DFT results

Crystal  Space group  expt.  Theory  Remark  Formation energy [eV per atom]
HfZr$_{5}$N$_{6}$  P-62m  -  SevenNet-0 (machine-learned potential)  -  -1.43
Ga$_{4}$Al$_{2}$As$_{3}$Sb$_{3}$  P3m1  -  PBEsol+D3(BJ)  doubtful: it includes the strain energy of another functional's geometry  -0.15
MoCo$_{3}$  R-3m  MoCo3 (P63/mmc): formation enthalpy -21.2 kJ/mol (298 K, solid-electrolyte emf data)  MACE-MPA-0 (machine-learned potential)  -  -0.03
MgScSi$_{6}$  P4/mmm  -  SOGGA11  -  0.05
Sb2S2Se  Immm  -  PET-OMat-S (machine-learned potential)  -  -0.19
Al$_{5}$N$_{2}$P$_{2}$Bi  I-4m2  -  revTPSS  doubtful: it includes the strain energy of another functional's geometry  -0.45
Al$_{3}$Cu$_{4}$  I4/mmm  -  r²SCAN  -  -0.18
Ba2SrTi3O9  Amm2  -  LDA  doubtful: it includes the strain energy of another functional's geometry  -3.57
C4H6N4O3Se2  P-1  -  rVV10  -  -0.14
Y$_{3}$Pd$_{2}$Sn$_{7}$  R-3m  -  mBEEF  doubtful: it includes the strain energy of another functional's geometry  -0.45
Zn4HgS2Te3  Cm  -  GGA-PBEsol  -  -0.44
WSn3S6Se2  Pm  -  rev-vdW-DF2  -  -0.46